First-principles data

crystal  symmetry  system  theory  remark  result  lab value
zircon-type scandium vanadate  I41/amd  at 2 GPa  PBEsol  -  lowest q = 0 optical phonon frequency ν_opt (minus sign if imaginary) 89.03 1/cm  -
AgCuZnSiTe3Se  P1  -  HSE06  -  V/N 27 Å^3/atom  -
ordered SrAg2GaSn0.5Si0.5  C2  -  optPBE-vdW  doubtful: the cell and its end members may not have kept one structure  alloy formation enthalpy from the Imm2 parent compounds SrAg2GaSn and SrAg2GaSi -3.957 meV per atom  -
Al6PAs5  P3m1  -  PET-MAD-S 1.6+D3(BJ) (machine-learned potential)  -  V/N 22 Å^3/atom  -
Ca2RuN2  I4/mmm  -  PBEsol+DMFT  -  maximum dynamically screened moment of a d shell in the paramagnetic state 0.339 Bohr magnetons; largest equal-time local magnetic moment of any d shell 1.494 Bohr magnetons; quasiparticle mass renormalisation 1.273  -
YHBrI  R3m  -  r²SCAN+D3(BJ)  -  formation enthalpy -1.7 eV per atom  -
SiSn  I212121  -  r²SCAN  -  bulk modulus K 64 GPa  -
B2 ScRu  -  -  r²SCAN  -  unit-cell parameter a 3.199 Å; mass density 7.405 g/cm^3; mean nearest-neighbour (NN) spacing 2.771 Å; avg. distance from Ru to its 8 NNs 2.771 Å  a = 3.203 Å (experimental lattice constant quoted from earlier work), density 7.4 g/cm³ (B2)
LaLuScCd3  I4/mmm  on the lattice of LaLuScAg3  PBEsol  -  density of electronic states g(E) within roughly 0.4 eV on either side of the Fermi level 0.946 states/eV per atom  -
Sc2CoIn  P4/mmm  -1.5% biaxial strain in the (100) plane, other dimensions held  r²SCAN  -  mean nearest-neighbour (NN) spacing 2.819 Å; shortest Sc–X distance (X in the first shell) 2.740 Å; maximum distance from Sc to its first-shell neighbors 3.278 Å  -
scheelite-type barium tungstate  I41/a  started as C2/c  LDA  -  calculated direct band gap 4.691 eV  -
In4As2NP  Cm  at 1 GPa  PET-MAD-S 1.6 (machine-learned potential)  -  lowest q = 0 optical phonon frequency ν_opt (minus sign if imaginary) 43.12 1/cm  -
Li2ZnSnS2Se2  C2  -  r²SCAN  -  avg. distance from Li to its 4 NNs 2.468 Å  -
InGa2Al3As6  P3m1  -  r²SCAN  -  lowest q = 0 optical phonon frequency ν_opt (minus sign if imaginary) 36.93 1/cm; average κL at 300 K 25.62 W m⁻¹ K⁻¹; κL (⊥ c, 300 K) 30.91 W m⁻¹ K⁻¹; κl,avg (300 K, no isotope scattering) 25.92 W m⁻¹ K⁻¹  -
B4P2AsSb  Amm2  at 2.5 GPa  mBJ  -  calculated direct band gap 1.241 eV  -
ZrGe (zirconium monogermanide)  Pnma  -  AM05  -  density of electronic states g(E) within roughly 0.4 eV on either side of the Fermi level 0.326 states/eV per atom  -
Pb5C4Ge  I-4m2  +0.5% biaxial strain in the (001) plane  PET-OMat-S (machine-learned potential)  without LO-TO splitting  highest-frequency Γ mode without LO–TO splitting 486 1/cm  -
CsRbSn2O3  C2  -  MACE-MPA-0 (machine-learned potential)  -  V/N 27 Å^3/atom  -
Ba3Sc4O9  R-3m  -  PBEsol  -  static εr 31  -
ordered In0.25Ga0.25Al0.5N  I-42m  -2.4% biaxial strain in the (001) plane  HSE03  -  calculated VBM–CBM gap 3.0 eV  -
TiTe3 (titanium tritelluride)  P4/mmm  -  SCAN  -  formation enthalpy -0.2 eV per atom  -
MgCd2HgSe4  I-42m  -  HSE06  -  calculated direct band gap 1.585 eV  -
ordered ZnS0.4Se0.2Te0.4  Cm  -  r²SCAN  -  lowest q = 0 optical phonon frequency ν_opt (minus sign if imaginary) 52.44 1/cm  -
ZrV2C2  R-3m  -  MACE-MPA-0 (machine-learned potential)  without LO-TO splitting  highest-frequency Γ mode without LO–TO splitting 502 1/cm  -
ordered Hg0.375Cd0.625S0.625Se0.375  P3m1  -  MN15-L  -  calculated direct band gap 0.394 eV  -
Ba2CoO3  Immm  -  PBEsol  -  density of electronic states g(E) within roughly 0.4 eV on either side of the Fermi level 0.569 states/eV per atom; spin polarization P close to the Fermi level -79.77 %; largest normal-mode wavenumber at the simulation cell's Brillouin-zone center 468.8 1/cm; largest single-site spin moment (m_max) 1.312 Bohr magnetons  -
SnGeSb2Se5  R3m  -  LDA  -  density of electronic states g(E) within roughly 0.2 eV on either side of the Fermi level 0.111 states/eV per atom  -
ordered RbSbS0.5Te0.5Se  P1  -  TASK  doubtful  hole eff. mass (directional harmonic avg.) 3.659 m_0  -
Hg2GeTe4  I-4  +1.12% shear strain between [001] and [100]  HSE06  without LO-TO splitting  highest-frequency Γ mode without LO–TO splitting 238 1/cm  -
ordered Mg0.25Zn0.75O  Cmmm  -  PBEsol  -  V/N 10 Å^3/atom  -
WNbMo4  P-3m1  -  PBEsol  doubtful  density of electronic states g(E) within roughly 0.2 eV on either side of the Fermi level 0.522 states/eV per atom  -
Ba3Mg2As4  C2/m  at 1.5 GPa  r²SCAN  -  unit-cell parameter a 17.02 Å; lattice parameter b 4.537 Å; cell length c 7.248 Å; mass density 4.873 g/cm^3; mean nearest-neighbour (NN) spacing 2.835 Å; shortest Ba–X distance (X in the first shell) 3.262 Å  -